Calculated properties

We ran MACE-MPA-0 (machine-learned potential) on CrCu8 in I4/mmm and found that its volume is 12 Å^3/atom. We ran PBEsol on SrCu2GeS3Se in P1 and found that its volume is 21 Å^3/atom. When Rb2NaInCl4 in P2/m is calculated with LDA, the volume is 29 Å^3/atom. When BaMg2AgAu in I4mm is calculated with SOGGA, the volume is 25 Å^3/atom. When MgGaTlSe2Te2 in C2 is calculated with LDA, the volume is 29 Å^3/atom. When LuScS2Br2 in Pmm2 is calculated with HSE06+D3, the volume is 28 Å^3/atom. Experiment gives SrZnF4 (I41/a) a volume of 14.42 Å³/atom (diffraction). We ran HISS on SrZnF4 in I4_1/a and found that its volume is 14 Å^3/atom. We ran SevenNet-0 (machine-learned potential) on SbSO in I4/mmm and found that its volume is 18 Å^3/atom. When Mg2Zn3S3Se2 in R3m is calculated with PET-MAD-S 1.6 (machine-learned potential), the volume is 22 Å^3/atom. We ran SevenNet-0 (machine-learned potential) on Pb3Si5 in I-42m and found that its volume is 29 Å^3/atom. When Ti2CuC in P6_3/mmc is calculated with r²SCAN, the volume is 13 Å^3/atom. When SrInP in P3m1 is calculated with PBEsol+D3(BJ), the volume is 26 Å^3/atom.